Thermal expansion at 300 K: calculated and measured

### C-type Y2O3
| source | value | notes |
|---|---|---|
| r2SCAN meta-GGA | 6.5 10⁻⁶/K | calculated |
| r2SCAN, quasi-harmonic to first order | 6.5 10⁻⁶/K | calculated |
| expt. | 6.9 10⁻⁶/K | 273 to 500 K |
| expt. | 8.1 10⁻⁶/K | polycrystal, 298 to 1273 K, interferometric dilatometry |
| expt. | 7 10⁻⁶/K | bixbyite, single crystal |

### La3S4 (I-43d)
| source | value | notes |
|---|---|---|
| DFT (PBEsol) | 15.3 10⁻⁶/K | calculated |
| PBEsol, quasi-harmonic to first order | 14.1 10⁻⁶/K | calculated |
| expt. | 11.4 10⁻⁶/K | - |

### rhombohedral Sb (R-3m)
| source | value | notes |
|---|---|---|
| PET-OMAD-S (machine-learned potential) | 10.8 10⁻⁶/K | calculated |
| r2SCAN+rVV10, quasi-harmonic to first order, by r2SCAN with dispersion forces | 11.87 10⁻⁶/K | calculated |
| r2SCAN+rVV10 | 12 10⁻⁶/K | calculated |
| DFT (PBEsol) | 10.57 10⁻⁶/K | calculated |
| expt. | 10.5 10⁻⁶/K | rhombohedral, 293 K |

### B2 AuZn (Pm-3m)
| source | value | notes |
|---|---|---|
| PBEsol, quasi-harmonic to first order | 23.4 10⁻⁶/K | calculated |
| PBEsol, fully quasi-harmonic | 33.4 10⁻⁶/K | calculated |
| PET-OMAD-S (machine-learned potential) | 22.94 10⁻⁶/K | calculated |
| DFT (PBEsol) | 21.52 10⁻⁶/K | calculated |
| expt. | 16.4 10⁻⁶/K | 293 K |
| expt. | 19.9 10⁻⁶/K | 298 K |

### 2H-MoS2
| source | value | notes |
|---|---|---|
| r2SCAN+rVV10 | 6.7 10⁻⁶/K | calculated |
| expt. | 5.84 10⁻⁶/K | hexagonal, polycrystal, 300 to 810 K, pellet, 95% dense |

### β-Si3N4
| source | value | notes |
|---|---|---|
| r2SCAN meta-GGA | 1.1 10⁻⁶/K | calculated |
| expt. | 3 10⁻⁶/K | β, 298 to 1273 K |
| expt. | 3.2 10⁻⁶/K | β, 273 to 1273 K |
| expt. | 2.8 10⁻⁶/K | β, ceramic |
| expt. | 2.7 10⁻⁶/K | hot-pressed engineering ceramic |

### Ti2GeC MAX phase
| source | value | notes |
|---|---|---|
| PBEsol, quasi-harmonic to first order | 7.8 10⁻⁶/K | calculated |
| fully quasi-harmonic phonons in HSE06 (with r2SCAN's k-mesh correction) | 8 10⁻⁶/K | calculated |
| r2SCAN meta-GGA | 8.4 10⁻⁶/K | calculated |
| PBEsol, fully quasi-harmonic | 8 10⁻⁶/K | calculated |
| r2SCAN, quasi-harmonic to first order | 8.1 10⁻⁶/K | calculated |
| first-order quasi-harmonic phonons in HSE06 (with r2SCAN's k-mesh correction) | 7.7 10⁻⁶/K | calculated |
| expt. | 8.6 10⁻⁶/K | 211 MAX phase, along c, high-temperature diffraction |

### T1-Mo5Si3
| source | value | notes |
|---|---|---|
| a learned potential, quasi-harmonic to first order, on a structure that the potential relaxed and DFT didn't | 6.7 10⁻⁶/K | calculated |
| r2SCAN meta-GGA | 6.6 10⁻⁶/K | calculated |
| expt. | 6.7 10⁻⁶/K | - |

### ilmenite MgTiO3
| source | value | notes |
|---|---|---|
| a learned potential, quasi-harmonic to first order, on a structure that the potential relaxed and DFT didn't | 8 10⁻⁶/K | calculated |
| DFT (PBEsol) | 8.052 10⁻⁶/K | calculated |
| r2SCAN, quasi-harmonic to first order | 8.1 10⁻⁶/K | calculated |
| r2SCAN meta-GGA | 8.2 10⁻⁶/K | calculated |
| PET-OMAD-S (machine-learned potential) | 8.667 10⁻⁶/K | calculated |
| expt. | 9.2 10⁻⁶/K | 313 to 673 K, commercial dielectric ceramic grade |

### half-Heusler ZrCoSb (F-43m)
| source | value | notes |
|---|---|---|
| r2SCAN, quasi-harmonic to first order | 7.8 10⁻⁶/K | calculated |
| r2SCAN meta-GGA | 8 10⁻⁶/K | calculated |
| r2SCAN, fully quasi-harmonic | 8 10⁻⁶/K | calculated |
| DFT (PBEsol) | 7.544 10⁻⁶/K | calculated |
| expt. | 7.5 10⁻⁶/K | powder, 300 to 1073 K, high-temperature XRD in He |
| expt. | 8.8 10⁻⁶/K | polycrystal, 96% dense, 300 to 1073 K, push-rod dilatometer |

### Al2O3 (R-3c)
| source | value | notes |
|---|---|---|
| a learned potential, quasi-harmonic to first order, on a structure that the potential relaxed and DFT didn't | 5.3 10⁻⁶/K | calculated |
| expt. | 6.7 10⁻⁶/K | sapphire |
| expt. | 8.3 10⁻⁶/K | sapphire, single crystal |

### epsilon-FeSi (P213)
| source | value | notes |
|---|---|---|
| DFT (PBEsol) | 6.909 10⁻⁶/K | calculated |
| r2SCAN meta-GGA | 8.4 10⁻⁶/K | calculated |
| r2SCAN, quasi-harmonic to first order | 8.38 10⁻⁶/K | calculated |
| PBEsol, quasi-harmonic to first order | 7.4 10⁻⁶/K | calculated |
| PET-OMAD-S (machine-learned potential) | 7.883 10⁻⁶/K | calculated |
| expt. | 13 10⁻⁶/K | 298 K |
| expt. | 12.7 10⁻⁶/K | 293 to 1343 K |
| expt. | 15.7 10⁻⁶/K | polycrystal, 273 K, dilatometry |